| formula | symmetry | system | observed | functional | remark | result |
|---|---|---|---|---|---|---|
| Nb₂O₅ | P2/m | - | Nb2O5 (C2/c): volume 11.91 Å³/atom (diffraction) | SevenNet-l3i5 (machine-learned potential) | - | volume 14.4 Å³ per atom |
| In₆AlGaTe₇S | Cm | - | - | HSE | - | theoretical band gap 0.39 eV |
| PtGe2 | Pnnm | (010) surface, 15.5 Å film | - | GGA-PBEsol | - | work function 4.63 eV |
| Pt₂Si | I4/mmm | neutral vacancy on the Pt sublattice (V_Pt), 24-site supercell | - | GGA-PBE | - | density of states within about 0.4 eV of the Fermi level 0.310 states/eV per atom |
| Ga₂AsSb | Pmc2₁ | (010) surface, thickness t = 21.9 Å | - | GGA-PBE | - | mean distance to the nearest neighbour 2.545 Å; distance between the film's outermost nuclei 20.02 Å; shortest distance between two atoms 2.496 Å |
| CdZn₂O₃ | Imm2 | - | - | PBE0@PBE | - | theoretical smallest direct gap 2.362 eV |
| VSe₂ | P3̄m1 | Sb-on-Se substitution (Sb_Se), 1-in-16 doping, with +1.5% equibiaxial strain parallel to (0001) | - | HSE | - | largest spin moment on one atom 1.602 μB |
| Si₃H | P3̄m1 | isolated sheet, 1-layer | - | HSE06@PBE | - | electron affinity 3.45 eV |
| NaPb3 | Pm-3m | In substituting for Pb, 16.7% In | - | DFT-LDA | - | density of states within about 0.4 eV of the Fermi level 0.444 states/eV per atom |
| TiMoN2 | P63/mmc | Mn substituting for Ti, 1 in 8 | - | GGA-PBEsol | doubtful | density of states within about 0.4 eV of the Fermi level 0.408 states/eV per atom |
| BaCdSbF | P4/nmm | (100) surface, thickness t = 4.6 Å | - | r²SCAN+D3(BJ) | - | ionization potential 3.85 eV |
| K₄AgAuBi₂ | C2/m | - | - | MACE-MPA-0 (machine-learned potential) | - | energy of formation -0.39 eV per atom |